According to vdW-DF-cx, GeSnSe2 in Pma2 has a calculated bandgap energy of 0.50 eV. Experimentally, Mg2SiO4 (forsterite, olivine, Pnma) has a band gap of 8.8 eV (approximate). At the PBE0 level, Mg2SiO4 in Fd-3m shows a calculated bandgap energy of 7.38 eV. At the HSE06@PBE level, trigonal ordered W0.25Mo0.75S1.75Se0.25 in #156 ((0001) biaxial strain, ε = +1%) shows a calculated bandgap energy of 1.01 eV. At the PBE level, orthorhombic Mn2Co2N in #65 ([010], [100] shear strain component = +1.5%) shows a calculated bandgap energy of 0.00 eV. When unstrained RuGe (B20 cubic, P213) is measured, the band gap is 0.15 eV (ceramic, electrical resistivity). According to PBE, FeSi-type RuGe ((001) biaxial strain, ε = +0.75%) (remark: doubtful: the gap is so narrow that the bands may be crossed or inverted) has a calculated bandgap energy of 0.09 eV. At the LDA level, TiCo2Al in P4/mmm (-2.4% uniaxial strain along [001]) shows a calculated bandgap energy of 0.00 eV. At the PBE level, CoZnOTe in R3m shows a calculated bandgap energy of 0.00 eV. When unstrained Mo0.5Ru0.5 (alloy) is measured, the band gap is 0 eV (a metal, no gap). At the PBEsol level, rhombohedral MoRu in #166 (lattice parameters set to TaRu values) shows a calculated bandgap energy of 0.00 eV. Experiment gives unstrained AgHgAsS3 (Cc) an optical gap of 1.9 eV (at an unstated temperature). According to PBE+D3(BJ), AgHgAsS3 in Cc (+0.5% biaxial strain in the (001) plane) has a calculated bandgap energy of 1.20 eV. At the revPBE level, ZnAl in R-3m shows a calculated bandgap energy of 0.00 eV. As measured, HgS (F-43m) has an optical gap of 0.54 eV (film, absorption edge from transmission and reflection). According to rVV10, beta-HgS in F-43m has a calculated bandgap energy of 0.00 eV. At the HSE06 level, orthorhombic Te2Nb2O9 in #43 shows a calculated bandgap energy of 4.09 eV. At the PBE level, trigonal Pb3S2Se in #164 ((0001) biaxial strain, ε = +0.8%) (remark: doubtful: the gap is so narrow that the bands may be crossed or inverted) shows a calculated bandgap energy of 0.11 eV. According to PBE0@PBE, a 2D sheet of ZrSn2PtSe8 has a calculated bandgap energy of 1.52 eV. According to PBEsol, Pb3GeSi6 in R3m (on the lattice of Sn3GeSi6) has a calculated bandgap energy of 0.00 eV. According to PBE, monoclinic YGaAlN3 in #8 ([001], [100] shear strain component = +4.5%) has a calculated bandgap energy of 2.26 eV. Measurements on CdSc2S4 (Fd-3m) find an optical gap of 2.3 eV (spinel, optical absorption). At the HSE06 level, cubic CdSc2S4 in #227 shows a calculated bandgap energy of 1.95 eV. Measurements on HfS2 (P-3m1) find a band gap of 1.9 eV. According to optB88-vdW, CdI2-type HfS2 has a calculated bandgap energy of 1.01 eV. Measurements on PtO2 (P-3m1) find a band gap of 1.8 eV (nanostructure, quoted from Jin et al.). According to PBE0@PBE, α-PtO2 in #164 has a calculated bandgap energy of 3.53 eV. At the r2SCAN level, orthorhombic MoB4 in #71 shows a calculated bandgap energy of 0.00 eV. Experimentally, unstrained CsPbBr2Cl (alloy, Pnma) has a band gap of 2.59 eV. According to PBEsol0, tetragonal CsPbBr2Cl in #123 ((100) biaxial strain, ε = -1.6%) has a calculated bandgap energy of 2.98 eV. According to HSE06@PBE, orthorhombic InGa2P2As in #44 (uniaxial strain ε = -2.4% along [100]) has a calculated bandgap energy of 1.41 eV. At the PBEsol level, tetragonal Ba2SnTiO6 in #123 ((110) biaxial strain, ε = -1%) shows a calculated bandgap energy of 1.88 eV. Experiment gives PbSe0.5Te0.5 (alloy, Fm-3m) a band gap of 0.3 eV (300 K, optical gap). According to r2SCAN, rhombohedral ordered PbSe0.5Te0.5 in #166 has a calculated bandgap energy of 0.89 eV.